We ran PET-OMAD-S (machine-learned potential) on Bi3PtNi in P21/m (+0.75% uniaxial strain parallel to [001]) and found that its V/N is 23.0 A^3/atom.

When GaIn7Se4S4 in P3m1 (+0.75% uniaxial strain parallel to [0001]) is calculated with r2SCAN+D3(BJ), the V/N is 27.5 A^3/atom.

When AgNb3Ta2 in Cmmm is calculated with r2SCAN meta-GGA, the V/N is 17.9 A^3/atom.

When Ge2N2O in Cmc21 is calculated with HSE06 hybrid DFT, the V/N is 13.9 A^3/atom. When it is measured, the volume is 13.68 Å³/atom (diffraction).